When the (11-21) surface of Sm3TiSb5 (P63/mcm) is calculated with r2SCAN, the specific surface energy is 0.75 J m⁻². When Fe₇GaAl₄ (P-3m1) is calculated with r2SCAN, the density is 6.27 g cm⁻³, the energy above the lowest-energy combination of other phases is 48 meV per atom, the energy of cohesion is 4.33 eV atom⁻¹ and the Fermi-level density of states is 0.66 per eV per atom. When Ca₂FePdO₆ (P2₁/c) is calculated with HSE06, the magnetic moment per atom is 0.00 μ_B/atom. When TiAsTe (Immm) is calculated with r2SCAN+rVV10, the volume per atom is 20.0 Å³ per atom. Experiment gives it a volume of 20.00 Å³/atom (153 K, diffraction). When Sc2Ti2N3 (C2/m) is calculated with isotropic Eliashberg theory in r2SCAN, the isotropic Eliashberg Tc is 0.2 K. We ran r2SCAN on the (105) facet of Hf₄Os₅Al (P4/mmm) and found that its WF is 4.60 eV. We ran HSE06 on AcSb (Fm-3m) and found that its theoretical bandgap is 0.14 eV. We ran r2SCAN+rVV10 on Bi₂Sn₂Te₅ (P-3m1) and found that its volume per atom is 33.5 Å³ per atom. When CaNi₄In₆ (I-42m) is calculated with r2SCAN, the B0 is 90 GPa. We ran r2SCAN on Ag₇Al₃ (Amm2) and found that its density is 8.39 g cm⁻³, its energy above the lowest-energy combination of other phases is 17 meV per atom, its energy of cohesion is 3.13 eV atom⁻¹ and its Fermi-level density of states is 0.272 per eV per atom. We ran r2SCAN on NaAgGa₆ (P4/mmm) and found that its modulus of rigidity (G) is 12 GPa and its modulus of elasticity is 33 GPa. When Ti₃Co₅ (Im-3m) is calculated with r2SCAN, the volume per atom is 12.6 Å³ per atom. When GaCrO₃ (C2/m) is calculated with r2SCAN, the volume per atom is 10.5 Å³ per atom. We ran r2SCAN on Y₄Ir₃Ge (Pmm2) and found that its density is 9.54 g cm⁻³, its energy above the lowest-energy combination of other phases is 42 meV per atom, its energy of cohesion is 6.09 eV atom⁻¹ and its Fermi-level density of states is 0.49 per eV per atom. When Hg5TeSe4 (P3m1) is calculated with r2SCAN+rVV10, the magnetic moment per atom is 0.00 μ_B/atom. When Sc2GeO5 (Amm2) is calculated with r2SCAN (remark: without LO-TO splitting), the top zone-centre optical mode is 779 cm^-1.